Formula; Space group; System; Functional; Remark; Magnetic moment per atom [μ_B/atom]; experiment
Fe2Rb4Cs2O5; C2/m; -; r2SCAN; -; 0.00; -
InCuF4; R-3m; -; PBE+U; -; 0.00; -
Ni3Pd3FeMn; P-4m2; -2.4% biaxial strain in the (100) plane, other dimensions held; PBEsol; -; 1.18; -
MnBiGaTe4; -; sheet; PBE; -; 0.64; -
ilmenite-type manganese metastannate; -; +1.5% shear strain between [11-20] and [0001]; r2SCAN; not the ground state; 1.00; -
AlCuNiCo; I-4m2; -; PBEsol; -; 0.23; -
SnAlPr; I4_1md; -3% biaxial strain in the (001) plane; PBE; -; 0.82; -
Ag2Ni5Na6O10; Cm; -; r2SCAN; -; 0.26; -
HfNi4Ge2; P42/mnm; -; PBE; -; 0.00; -
CoAl2O4; Fd-3m; +2.4% biaxial strain in the (001) plane; PBEsol; -; 0.00; -
Fe3Co3Ga2C; P4mm; -; PBE; -; 0.81; -
VHfO4; I-4m2; -; optB88-vdW; -; 0.17; -
CoIrMo2; P3m1; -; LDA; -; 0.15; -
LiCuVO4; Imma; -; PBE; -; 0.14; saturation moment per atom = 0.1643 μB (single crystal, in a saturating field, along c, 1.3 K, pulsed-field magnetisation)
Fe3Cu3SSe5; P3m1; +1% biaxial strain in the (0001) plane; rev-vdW-DF2; -; 0.63; -
Na4RuIrO6; C2; -; PBE; -; 0.25; -
ReCl6; R-3; -1% uniaxial strain along [0001]; rev-vdW-DF2; -; 0.14; -
CdCuO2; R3m; +1% uniaxial strain along [0001]; PBE; doubtful; 0.10; -
PdCoFe2; P4/mmm; +1.6% uniaxial strain along [100]; PBE; -; 1.94; -
VMoS3Se; P3m1; -; PBE+D3(BJ); -; 0.14; -
B1 chromium nitride; -; on the lattice of VN; PBE; -; 1.21; -
FeRuBi2O6; C2/m; -; r2SCAN+rVV10; -; 0.60; -
FeZr2Se2S2; Cm; -; LDA; -; 0.29; -
Na5MnO5; C2/c; spins ferromagnetic; PBE+U; -; 0.18; -
ZrMoS4; -; two-dimensional (2D) nanosheet, on the lattice of HfZrS4; PBE; -; 0.33; -
Mo4CrZrN6; P3m1; -; LDA; -; 0.10; -
Co2W; P-3m1; -; MS2; -; 1.01; -
Rb2LiCo3F12; C2/m; -; PBE+U; -; 0.22; -
nickel phosphorus triselenide; R3; +1.5% biaxial strain in the (0001) plane; TASK; -; 0.00; -
D022 Pd3V; I4/mmm; -; LAK; -; 0.24; -
MnTiO3; R3c; -0.75% biaxial strain in the (0001) plane; r2SCAN; -; 0.00; -
InCo6ScN2; P4/mmm; -; RPBE; -; 0.57; -